First-principles data

1. ZnMgO2 (R3m, no. 160), (0001) biaxial strain, ε∥ = +2.4%, ε⊥ = 0: PBE0 calculated band gap 3.9 eV; vs observed: Mg0.5Zn0.5O (alloy): band gap 4.5 eV (film, metastable solid solution)
2. RuTa3O8 (Cm), at 6 GPa: DFT-LDA calculated band gap 0.0 eV
3. Mg2Pt (Fm-3m, no. 225), constrained to the PtIn2 lattice: DFT-LDA calculated band gap 0.0 eV
4. AlInN2 (P3m1, no. 156), uniaxial strain ε = -4.5% along [0001]: DFT-LDA calculated band gap 1.3 eV; vs observed: Al0.5In0.5N (alloy, wurtzite, P63mc): optical gap 2.56 eV (film, sputtered on sapphire, degenerate n-type 10^20-10^21 cm-3, Burstein-Moss shifted)
5. GeC (P6_3/mmc, no. 194): rev-vdW-DF2 calculated band gap 0.4 eV
6. Bi4NO4Br (C2/m, no. 12): TPSS calculated band gap 0.6 eV
7. Ag3Li3NAs (P3m1, no. 156): DFT (PBEsol) calculated band gap 0.0 eV
8. HfZrGe2O8 (I-4): AM05 calculated band gap 3.8 eV
9. ZrHfSi2 (P21/m): vdW-DF-cx calculated band gap 0.0 eV
10. wurtzite BeSe: r2SCAN meta-GGA calculated band gap 3.7 eV; vs observed: BeSe (adamantine, F-43m): band gap 4.3 eV (300 K)
11. GaCr3 (Pm-3n, no. 223): WC calculated band gap 0.0 eV
12. NiCoLuO4 (R3m, no. 160): DFT (PBE) calculated band gap 0.0 eV
13. Ti8Mo4CN3 (P-3m1), at 4 GPa: DFT (PBEsol) calculated band gap 0.0 eV
14. Ga5InP6 (Cm, no. 8): HSE06@PBE calculated band gap 2.2 eV
15. Cu2GePAs (P4mm): DFT (PBE) calculated band gap 0.0 eV
16. SnSSe (P6_3mc, no. 186): DFT (PBE) calculated band gap 0.6 eV; vs observed: SnSSe (alloy, P-3m1): band gap 1.59 eV (nanostructure, diffuse reflectance)
17. WMoN2 (P-3m1), +3% biaxial strain in the (11-20) plane: DFT (PBE) calculated band gap 0.0 eV
18. AlB7N8 (Imm2, no. 44): DFT-LDA calculated band gap 2.1 eV
19. Nb2CO (P-6m2, no. 187): LAK calculated band gap 0.0 eV
20. WMn3P2As2 (Pm, no. 6), +1.2% (001) biaxial strain: DFT-LDA calculated band gap 0.0 eV
21. AgCsO (I4/mmm, no. 139), under an applied pressure of 4 GPa: PBE+rVV10L calculated band gap 1.2 eV
22. Pb2Cs2Cl3Br3 (Cm, no. 8): DFT-LDA calculated band gap 1.5 eV; vs observed: CsPbBr1.5Cl1.5 (alloy, Pnma): band gap 2.72 eV
23. WTiNb2S8 (Cm, no. 8): HSE06 hybrid DFT calculated band gap 0.0 eV
24. MgO (Fm-3m): DFT (PBE) calculated band gap 4.9 eV; vs observed: band gap 7.8 eV (direct)
25. ReNbS4, two-dimensional crystal, under an in-plane biaxial strain of +1.6%: r2SCAN meta-GGA calculated band gap 1.0 eV
26. InGaN2 (Pmn21): PBE0@PBE calculated band gap 2.0 eV; vs observed: In0.5Ga0.5N (alloy, wurtzite, P63mc): band gap 1.75 eV (film, 295 K, optical absorption)
27. A-type Y2O3 (P-3m1), on the lattice of Gd2O3: DFT (PBE) calculated band gap 4.1 eV; vs observed: unstrained Y2O3 (Ia-3): band gap 5.6 eV (approximate value)
28. PbHgSSe (R3m, no. 160): DFT (PBEsol) calculated band gap 0.0 eV
29. HfZrO4 (P-4m2), +1.6% biaxial strain in the (001) plane: DFT (PBE) calculated band gap 4.0 eV
30. GeSi9 (I-4, no. 82), -2.4% (001) biaxial strain: DFT (PBEsol) calculated band gap 0.2 eV
31. Zn2Li (P6_3/mmc, no. 194), constrained to the MgZn2 lattice: DFT (PBE) calculated band gap 0.0 eV
32. V2GeO (Cmmm), at 16 GPa: DFT-LDA calculated band gap 0.0 eV